Calculated properties

* Cr2CN in R-3m, spins ferromagnetic: r2SCAN density of states within about 0.4 eV of the Fermi energy 0.535 states/eV per atom, spin polarisation of the electronic states near the Fermi level 75.56 %, largest local spin magnetic moment μ_spin 2.525 μ_B
* Sr2CoSbO6 in C2/m: PBE+U formation enthalpy -2.38 eV/atom
* YLu3Ni4Sb4 in P-43m, No. 215: r²SCAN+rVV10 volume 20.1 Å^3/atom
* BaCaHf2O6 in Pmm2, at 2 GPa: PBEsol calculated direct band gap 3.727 eV
* InGa3Al2P6 in Pm, No. 6: r2SCAN electron effective mass 0.31 m_0
* Cu2InSb in Pmma: LDA volume 18.0 Å^3/atom
* Ta2Nb2WB5 in R-3m, No. 166: PBEsol calculated density 11.17 g/cm3, nearest-neighbor distance averaged over all atoms 2.264 angstrom, a-axis lattice constant 3.205 angstrom, c-axis length 39.37 angstrom, mean distance between the boron site and the 6 closest atoms 2.269 angstrom
* PdPtNi6 in P4/mmm, No. 123: PBEsol volume 11.6 Å^3/atom
* Ga3Al2PAs4 in R3m: MACE-MPA-0+D3(BJ) (machine-learned potential) lowest ω_opt(Γ) (< 0 if imaginary) 46.50 cm⁻¹
* Ba3Sr3Sn2S2 in P-4m2, No. 115: revPBE formation enthalpy -1.13 eV/atom
* ZnInGaTe4 in C2, No. 5: WC volume 30.8 Å^3/atom
* InGaAsBi in Pmm2, No. 25: PBE lowest ω_opt(Γ) (< 0 if imaginary) 30.88 cm⁻¹
* ScLuO3 in P3m1, No. 156: PBEsol electron effective mass 0.97 m_0
* Hf2ZrTaSe8 in P2/m, No. 10: r²SCAN+D3(BJ) formation enthalpy -1.38 eV/atom
* CdPd in Pm-3m, No. 221: LDA formation enthalpy -0.42 eV/atom
* GeSi2N4 in Cc, No. 9, +1% biaxial strain in the (001) plane: PBEsol a-axis lattice constant 6.627 angstrom, lattice parameter b 9.453 angstrom, c-axis length 5.702 angstrom, calculated density 4.219 g/cm3, nearest-neighbor distance averaged over all atoms 1.765 angstrom, distance from germanium to the closest atom in its first coordination shell 1.835 angstrom
* GeSb2Se2Te2, sheet: rVV10 (remark: doubtful) ionization potential (IP) 5.97 eV
* Co2FeVO6 in P-1, No. 2: PBE+U formation enthalpy -1.69 eV/atom
* Co5Pd in P-3m1: r2SCAN (remark: doubtful: it includes the strain energy of another functional's geometry) formation enthalpy 0.05 eV/atom
* MoOS in P4/nmm, No. 129: PBE+D3(BJ) density of states within about 0.2 eV of the Fermi energy 0.573 states/eV per atom, arithmetic mean of the Voigt and Reuss shear moduli 25.20 GPa, E_VRH 68.79 GPa, C11 229.4 GPa, C12 161.2 GPa, C13 25.63 GPa
* HfCd in P4/nmm, No. 129: LDA (remark: doubtful: it includes the strain energy of another functional's geometry) formation enthalpy -0.08 eV/atom
* Y2Ag2MgSn in P3m1: PBE volume 24.2 Å^3/atom
* ScY2InO6 in R3, No. 146: MACE-MPA-0 (machine-learned potential) formation enthalpy -3.18 eV/atom
* alpha-quartz GeO2: MACE-MPA-0 (machine-learned potential) (remark: without LO-TO splitting) highest-frequency Γ mode without LO–TO splitting 851 cm⁻¹; vs experiment: highest zone-centre phonon 960 cm⁻¹ (Raman)
* Co2AlNi in Pmmm, No. 47: LDA magnetization M 0.68 μB/atom
* Zn3Ge2 in P4/mbm, No. 127, on the lattice of Hf3Ge2: PBE (remark: doubtful) density of states within about 0.2 eV of the Fermi energy 0.456 states/eV per atom
* CuAlCr2Te6 in R3, No. 146: HSE06 largest local spin magnetic moment μ_spin 3.259 μ_B
* GaS, sheet, +1.5% biaxial strain in its plane: PBE0@PBE ionization potential (IP) 7.05 eV
* HfGeSi2O8 in Immm, No. 71: PBEsol electron effective mass 0.37 m_0
* Mg5ZnO6 in C2/m, No. 12, +1.5% biaxial strain in the (010) plane: PBE electron effective mass 0.31 m_0
* B3 MgTe: PBEsol (remark: without LO-TO splitting) highest-frequency Γ mode without LO–TO splitting 238 cm⁻¹; vs experiment: MgTe (phase not stated): zone-centre TO phonon 235 cm⁻¹ (300 K, Raman spectroscopy)
* KAg3Se2 in C2/m, No. 12: PBE volume 24.9 Å^3/atom; vs experiment: volume 23.98 Å³/atom (diffraction)